Simulation summary

crystal & symmetry & system & theory & remark & result & expt. \\
\hline
Au-Co-Ag-Sn compound Au$_{4}$CoAgSn$_{6}$ & P3m1 & - & PET-OMat-S (machine-learned potential) & - & bulk modulus 69 GPa & - \\
Ga2Se2Te & - & sheet, on the lattice of Sb2Se2Te & GGA-PBE & - & mean distance to the nearest neighbour 2.741 Å; height between the outermost atoms 5.924 Å; mean distance from the Ga site to its 6 nearest neighbours 2.821 Å & - \\
delta-HfN & - & - & GGA-PBE & - & elastic constant C44 118.3 GPa; Poisson's ratio (Hill average) 0.255; longitudinal speed of sound in a polycrystal 5.912 km/s; transverse speed of sound in a polycrystal 3.389 km/s; elastic Debye temperature 492.4 K & C44 150 GPa (rock salt), Poisson's ratio 0.25 (cubic), Debye temperature 421 K (B1, calorimetric, computed per mole of metal atoms, not per mole of all atoms, low-temperature specific heat) \\
HfSSe & C2/m & - & PBE+D3(BJ) & - & computed smallest direct gap 0.433 eV & - \\
NbMoN2 & P-3m1 & - & PET-OMat-S (machine-learned potential) & - & bulk modulus 320 GPa & - \\
NaLiBi2O6 & R32 & - & GW (G0W0 from PBE) & - & computed smallest direct gap 1.246 eV & - \\
GeSi11 & C2 & +0.75% shear strain between [100] and [010] & HSE06@PBE & - & computed smallest direct gap 1.192 eV & - \\
calcium tin oxide (CaSnO$_{3}$) & Pm$\bar{3}$m & fixed CaTiO$_{3}$ cell & mBJ & - & mean electron effective mass 0.33 electron masses & - \\
Ag$_{2}$TeO$_{3}$ & Pma2 & - & r²SCAN+D3(BJ) & - & hole mass (harmonic mean over directions) 1.540 m_e & - \\
cubic SrTiO3 & Pm-3m & +1.5% uniaxial strain along [111] & GGA-PBE & doubtful: it includes the strain energy of another functional's geometry & energy relative to the unstrained cell -4.139 meV/atom & - \\
Si$_{5}$Ge$_{3}$ & P$\bar{4}$3m & uniaxially strained by -1.5% along [110] & r²SCAN & - & volume 20.9 Å³ per atom & - \\
Mn-Fe compound MnFe$_{3}$ & P4/mmm & (100)-plane biaxial strain: +1% & GGA-PBEsol & - & net magnetic moment 1.80 μB per atom & - \\
C14 Laves phase NbFe$_{2}$ & - & (0001) biaxial strain, ε$_{∥}$ = -4.5%, ε$_{⊥}$ = 0 & GGA-PBE & doubtful & net magnetic moment 0.14 μB per atom & - \\
lead niobium zirconium oxide (Pb$_{2}$NbZrO$_{6}$) & P4/mmm & - & LAK & - & density of states within about 0.2 eV of the Fermi level 0.377 states/eV per atom & - \\
Mg-Al compound MgAl$_{3}$ & Cmmm & - & WC & - & volume 17.7 Å³ per atom & - \\
Fe2MnAsO6 & R3 & - & r²SCAN & - & net magnetic moment 0.52 μB per atom & - \\
SnSeTe & P6$_{3}$mc & at 0.5 gigapascals & PBE+D3(BJ) & - & volume 26.9 Å³ per atom & - \\
beta-NaS & - & (0001)-plane biaxial strain: +2% & r²SCAN & - & volume 22.4 Å³ per atom & unstrained NaS (R-3m): volume 26.23 Å³/atom (diffraction) \\
open-framework Si (Si24) & Cmcm & - & HSE06@PBE & - & computed smallest direct gap 1.137 eV & smallest direct gap 1.39 eV (powder, optical absorption edge) \\
MoSi2C3 & Imm2 & -2.25% uniaxial strain along [100] & GGA-PBE & - & computed band gap 0.00 eV & - \\
LCO & P4/mmm, #123 & - & GGA-PBE & - & mean Fermi velocity 2.961 10⁵ m/s; spin polarisation near the Fermi level -52.27 %; largest spin moment on one atom 1.902 μB; energy relative to the R-3m structure 238.2 meV/atom & - \\
Ga5BN4P2 & P3m1 & - & PET-OMAD-S (machine-learned potential) & - & volume 12.7 Å³ per atom & - \\
Zr2Fe3Ge & P63/mmc & +3% uniaxial strain along [0001] & WC & - & net magnetic moment 0.69 μB per atom & - \\
CdZnF4 & Cmmm & -3% uniaxial strain along [100] & GGA-PBEsol & - & static dielectric constant 8.9 & - \\
titanium ruthenium oxide (TiRuO$_{4}$) & Cmmm & (100) biaxial strain, ε$_{∥}$ = +3%, ε$_{⊥}$ = 0 & GGA-PBE & - & density of states within about 0.2 eV of the Fermi level 0.629 states/eV per atom; spin polarisation near the Fermi level -48.28 %; largest spin moment on one atom 0.889 μB; mean in-plane stress, positive in tension 14.72 GPa & - \\
NbTi$_{5}$C$_{2}$N$_{2}$ & C2 & (001)-plane biaxial strain: -1% & GFN1-xTB (tight binding) & - & volume 10.5 Å³ per atom & - \\
NASICON-type CaTi$_{4}$P$_{6}$O$_{24}$ & - & uniaxially strained by +2.25% along [0001] & GGA-PBEsol & - & energy relative to the unstrained cell 1.802 meV/atom; uniaxial stress, positive in tension 2.051 GPa & - \\
Ti$_{4}$S$_{2}$Se$_{3}$Te$_{3}$ & P3m1 & - & rVV10 & - & density of states within about 0.4 eV of the Fermi level 0.621 states/eV per atom & - \\
barium scandium silicide (BaSc$_{4}$Si$_{3}$) & P4/mmm & - & SevenNet-l3i5 (machine-learned potential) & - & bulk modulus 64 GPa & - \\
Th-Al compound ThAl$_{2}$ & P6/mmm & - & LDA+SOC & without LO-TO splitting & highest zone-center phonon frequency 401 cm⁻¹ & - \\
AsTaO$_{4}$ & Cmcm & - & HSE & - & computed smallest direct gap 2.908 eV & - \\
Co$_{2}$Ti$_{2}$SiGe & P$\bar{6}$m2 & fixed Co$_{2}$Ni$_{2}$SiGe cell & DFT-LDA & - & density of states within about 0.2 eV of the Fermi level 1.234 states/eV per atom; largest spin moment on one atom 0.000 μB & - \\